DFT results

formula & space group & system & method & remark & result & expt. \\
\hline
InTaO$_4$ (indium tantalate) & Cmcm, No. 63 & - & HSE & - & calculated minimum direct band gap 5.024 eV; m$_h$* (harmonic average over directions) 1.384 m_0 & - \\
FePdB$_2$ & Imma, No. 74 & - & LDA & - & calculated E$_g$ 0.00 eV & - \\
Sr$_2$Co$_3$Ag$_4$ & Fmmm, No. 69 & - & GGA-PBEsol & not the ground state; without LO-TO splitting & highest-frequency Γ mode without LO–TO splitting 197 cm-1 & - \\
LaIr$_2$Al$_2$ & I4/mmm, No. 139 & - & r²SCAN & - & heat of formation -0.91 eV per atom & - \\
C19Cr2Fe3O19Sb2 & P-1 & -3% uniaxial strain along [010] & HSE & - & calculated minimum direct band gap 2.816 eV & - \\
CoSn2 & I4/mcm & -1.5% uniaxial strain along [001] & optB88-vdW & - & V/N 18.9 Å³/atom & unstrained CoSn2 (I4/mcm): volume 18.42 Å³/atom (diffraction) \\
LaZr2Ir2 & I4/mmm & - & GGA-PBEsol & - & heat of formation -0.74 eV per atom & - \\
SnMn$_3$STe$_3$ & P3m1, No. 156 & - & SevenNet-l3i5 (machine-learned potential) & - & softest optical mode frequency at q = 0 (negative if unstable) 13.84 cm-1 & - \\
Au$_2$CdSnS$_4$ & Pmn2$_1$, No. 31 & keeping the Au$_2$CdGeS$_4$ lattice & r²SCAN & - & electron band mass 0.44 m_0 & - \\
C$_5$As$_4$ & R3c, No. 161 & - & BEEF-vdW & - & heat of formation 1.23 eV per atom & - \\
ordered Ir$_2$Si$_{0.5}$Ge$_{0.5}$ & Pmn2$_1$, No. 31 & applied [100]–[001] shear of +3.6% & PET-MAD-S 1.6 (machine-learned potential) & - & strain-induced change in total energy 6.154 meV atom⁻¹; τ 3.911 GPa & - \\
U$_2$NiZnSn$_2$ & P$\bar{6}$m2, No. 187 & (0001) plane strained biaxially by +3%, remaining dimensions unchanged & WC & - & average DOS within approximately ±0.2 eV of the Fermi level 1.407 states/eV per atom; spin polarisation in the vicinity of the Fermi level 35.88 %; maximum local spin moment 2.091 Bohr magnetons & - \\
SnSiTe$_3$ & P$\bar{3}$1m, No. 162 & +1.5% biaxial strain parallel to (0001) & mTASK & - & average DOS within approximately ±0.2 eV of the Fermi level 0.372 states/eV per atom & - \\
Be$_8$CoIrAl$_2$ & P$\bar{4}$m2, No. 115 & under 3 GPa pressure & GGA-PBEsol & doubtful & electron band mass 0.37 m_0 & - \\
KNaZn3O4 & Cm & - & r²SCAN & - & heat of formation -1.61 eV per atom & - \\
Ti3VTe6 & R-3 & - & GGA-PBEsol & without LO-TO splitting & highest-frequency Γ mode without LO–TO splitting 276 cm-1 & - \\
Ru2LaSi2 & I4/mmm & on the lattice of URu2Si2 & LDA+U & - & average DOS within approximately ±0.2 eV of the Fermi level 0.446 states/eV per atom & - \\
CaRh$_3$Sn$_2$ & P6/mmm, No. 191 & keeping the CaRh$_3$Ge$_2$ lattice & WC & - & calculated E$_g$ 0.00 eV & - \\
LuAu2 & P6/mmm & +3.6% uniaxial strain along [0001] & OFR2 & - & average DOS within approximately ±0.2 eV of the Fermi level 0.567 states/eV per atom; average v$_F$ 6.063 10⁵ m/s; applied uniaxial stress (σ > 0 for tension) 3.343 GPa & - \\
Ti$_2$MnIr$_2$PdAl$_2$ & P$\bar{4}$m2, No. 115 & +0.8% biaxial strain parallel to (001) & GGA-PBEsol & doubtful & strain-induced change in total energy 1.098 meV atom⁻¹ & - \\
Ni$_4$Ru$_3$Al & Pmmm, No. 47 & +1.5% biaxial strain parallel to (001) & GGA-PBEsol & - & V/N 12.0 Å³/atom & - \\
ordered CdSe$_{0.5}$Te$_{0.5}$ & P3m1, No. 156 & applied [0001]–[11$\bar{2}$0] shear of +1.5% & MACE-MPA-0+D3(BJ) (machine-learned potential) & - & strain-induced change in total energy 0.225 meV atom⁻¹; τ 0.148 GPa & - \\
Pt3Ag5 & Cmmm & +2.25% shear strain between [100] and [010] & r2SCAN+SOC & - & average DOS within approximately ±0.2 eV of the Fermi level 0.465 states/eV per atom & - \\
Al$_2$SnS & I$\bar{4}$2d, No. 122 & - & LAK & doubtful & electron band mass 0.39 m_0 & - \\
Nb3Mo2WC2N4 & Cm & - & r2SCAN+rVV10 & - & heat of formation -0.64 eV per atom & - \\
tetragonal CHN & I4mm, No. 107 & under 1.5 GPa pressure & HSE06+BSE & - & ground-state direct-exciton binding energy 3.820 eV; lowest dipole-allowed exciton energy 5.466 eV; RI at 589 nm (incl. excitons) 1.687 & - \\
Ba$_2$Ir$_3$O$_8$ & C2/m, No. 12 & +2.4% biaxial strain parallel to (001) & EV93 & doubtful: the average over energy may be far from the value at the Fermi level itself, and can even change the other way & average DOS within approximately ±0.4 eV of the Fermi level 0.475 states/eV per atom & - \\
W2IrPtNi2 & P4mm & on the lattice of W2CoPtNi2 & r²SCAN & - & Voigt–Reuss–Hill shear modulus 129.7 GPa; isotropic Young's modulus in the Voigt–Reuss–Hill (VRH) scheme 345.6 GPa; elastic stiffness coefficient c$_{11}$ 599.3 GPa; elastic stiffness coefficient c$_{12}$ 177.2 GPa; elastic stiffness coefficient c$_{13}$ 276.8 GPa; elastic stiffness coefficient c$_{33}$ 433.9 GPa & - \\
VRh$_2$ & I4/mmm, No. 139 & - & r²SCAN & - & calculated E$_g$ 0.00 eV & - \\
ordered SnTe$_{0.25}$S$_{1.75}$ & P3m1, No. 156 & - & r2SCAN+rVV10 & - & m$_h$* (harmonic average over directions) 0.514 m_0 & - \\
Fe$_2$YO & Imma, No. 74 & uniaxial [010] strain of -0.5% & r²SCAN & - & magnetic moment per atom 0.03 μB/atom & - \\
CsKReBr$_6$ & F$\bar{4}$3m, No. 216 & - & HSE & not the ground state; doubtful & electron band mass 1.27 m_0 & - \\